Calculated properties

We ran r2SCAN on Ge3 Hf1 O8 (C2/m, #12) and found that its computed Eg (direct) is 2.768 eV.
When ordered Na0.5Li1.5BeS2 (Cm, #8) is calculated with r2SCAN+rVV10, the atomic volume is 15.6 Å³ per atom.
When Mn1 Ta3 (P4/mmm, #123) is calculated with PBEsol, the N(E) within ~0.2 eV of EF is 0.657 states/eV per atom and the average Fermi velocity is 5.761 10⁵ m/s.
We ran LDA on AlNbO4 (aluminum orthoniobate) (P2/c, #13) and found that its computed energy gap is 3.18 eV.
We ran vdW-DF-cx on ferroelectric lithium metatantalate (+3% biaxial strain in the (0001) plane) and found that its atomic volume is 11.1 Å³ per atom. As measured, unstrained LiTaO3 (R3c) has a volume of 10.57 Å³/atom (293 K, diffraction).
We ran r2SCAN on SrGa2Se4 (strontium selenogallate) (I422, #97) and found that its ΔEf is -1.22 eV per atom.
When ordered SnPtSTe2.5Se0.5 (Cm, #8) is calculated with PBEsol (remark: doubtful), the a-axis length is 11.09 Å.
When Pb1 Se1 Sn2 Te3 Zn1 (Amm2, #38) is calculated with r2SCAN, the average nearest-neighbor distance around Sn (CN = 2) is 2.925 Å.
When Al3 V2 (C2/m, #12) (+1% uniaxial strain along [001]) is calculated with PBEsol (remark: without LO-TO splitting), the highest phonon wavenumber at q = 0 (without LO–TO splitting) is 366 1/cm.
We ran PBEsol on half-Heusler ScAuSn (F-43m) (remark: doubtful: the gap is so narrow that the bands may be crossed or inverted) and found that its computed energy gap is 0.14 eV.
When ZrNbGe (I4/mmm) is calculated with rVV10, the N(E) within ~0.4 eV of EF is 0.540 states/eV per atom.
We ran r2SCAN+D3(BJ) on PtBr2ClI (C2/m) (remark: doubtful) and found that its total (electronic + ionic) dielectric constant is 13.5.
When LiAlSnPbO6 (R3) is calculated with r2SCAN-L, the average electron effective mass is 0.33 mₑ.
When Fe4 Hf1 Pd1 (F-43m, #216) is calculated with HSE06, the compression modulus is 145 GPa.
When Bi1 Sb1 Sc2 (P63/mmc, #194) (at 1.5 GPa) is calculated with LAK, the atomic volume is 27.0 Å³ per atom.
When C1 N1 Nb1 V1 (P4/nmm, #129) is calculated with MACE-MPA-0 (machine-learned potential) (remark: doubtful: it relaxed to a cell whose proportions differ from the given one's by over 8%), the lowest Γ-point phonon frequency excluding acoustic modes (imaginary reported as negative) is -171.7 1/cm.
We ran r2SCAN+SOC on Ba2HfTiRh2As4 (C222) and found that its atomic volume is 22.9 Å³ per atom.
When Co3 Ge1 (Pm-3m, #221) is calculated with r2SCAN, the magnetization M is 1.20 μ_B/atom.
We ran PBEsol on Cu1 Nb1 Se2 (P63mc, #186) and found that its atomic volume is 18.3 Å³ per atom.
When Cs1 Li1 Na1 P1 (R3m, #160) (on the lattice of CsNaLiAs) is calculated with HSE06, the computed energy gap is 0.72 eV.
We ran LDA on ω-Nb (P6/mmm) and found that its N(E) within ~0.2 eV of EF is 0.882 states/eV per atom and its average Fermi velocity is 4.622 10⁵ m/s.
We ran r2SCAN on Au3 Cs3 I3 K1 Rb2 (Cm, #8) and found that its total (electronic + ionic) dielectric constant is 5.5.
We ran PET-MAD-S 1.6 (machine-learned potential) on Fe1 Hf1 In1 Ir1 (F-43m, #216) (-1.2% biaxial strain in the (110) plane) and found that its lowest Γ-point phonon frequency excluding acoustic modes (imaginary reported as negative) is 162.7 1/cm.
When Mg1 Pb2 Sn2 Te5 (Imm2, #44) is calculated with SevenNet-l3i5 (machine-learned potential), the atomic volume is 32.8 Å³ per atom.